AuZn3 in Pm-3m by AM05 (remark: without LO-TO splitting) → top zone-centre optical mode 179 1/cm
IrPd7 in Fm-3m by GFN1-xTB (tight binding) (remark: without LO-TO splitting) → top zone-centre optical mode 201 1/cm
CuAu-ordered CuInS2 in P-4m2 by GGA-PBEsol (remark: without LO-TO splitting) → top zone-centre optical mode 304 1/cm; vs lab value: CuInS2 (I-42d): highest zone-centre phonon = 328 cm⁻¹ (infrared spectroscopy)
ZnMoN2 in P6_3/mmc, biaxial ε∥ = +0.75%, (10-10) plane by PET-MAD-S 1.6+D3(BJ) (machine-learned potential) (remark: without LO-TO splitting) → top zone-centre optical mode 747 1/cm
L12 Fe3Ga, +2% biaxial strain in (001), no Poisson relaxation by HSE06 (remark: without LO-TO splitting) → top zone-centre optical mode 277 1/cm
Y3HfO in Pm-3m by SevenNet-l3i5 (machine-learned potential) (remark: without LO-TO splitting) → top zone-centre optical mode 261 1/cm
Co2HfSi2 in I4/mmm, biaxial ε∥ = +1%, (110) plane by HISS (remark: without LO-TO splitting) → top zone-centre optical mode 522 1/cm
Ag2TeI6 in R-3 by PET-OMat-S+D3(BJ) (machine-learned potential) (remark: without LO-TO splitting) → top zone-centre optical mode 149 1/cm
inverse spinel Zn2SnO4 in Imma by r²SCAN (remark: without LO-TO splitting) → top zone-centre optical mode 648 1/cm; vs lab value: Zn2SnO4 (inverse spinel, Fd-3m): highest zone-centre phonon = 667 cm⁻¹ (ceramic, 300 K, Raman spectroscopy)
Nb2V4N3 in C2 by PET-OMat-S (machine-learned potential) (remark: without LO-TO splitting) → top zone-centre optical mode 687 1/cm
Cu2InAlSe4 in I-4 by GGA-PBEsol (remark: without LO-TO splitting) → top zone-centre optical mode 338 1/cm
MoNi5 in Cmmm by GGA-PBEsol (remark: without LO-TO splitting) → top zone-centre optical mode 274 1/cm
TiW3 in P4/mmm by HISS (remark: without LO-TO splitting) → top zone-centre optical mode 326 1/cm
AlYZn4 in P6/mmm by HISS (remark: without LO-TO splitting) → top zone-centre optical mode 222 1/cm
BaPd2Sn2 in C2/m, +2.4% uniaxial strain along [100] by GGA-PBEsol (remark: without LO-TO splitting) → top zone-centre optical mode 187 1/cm
ordered Ba0.5Sr0.5Te in R-3m, -1.5% axial strain in the [11-20] direction by MACE-MPA-0 (machine-learned potential) (remark: without LO-TO splitting) → top zone-centre optical mode 127 1/cm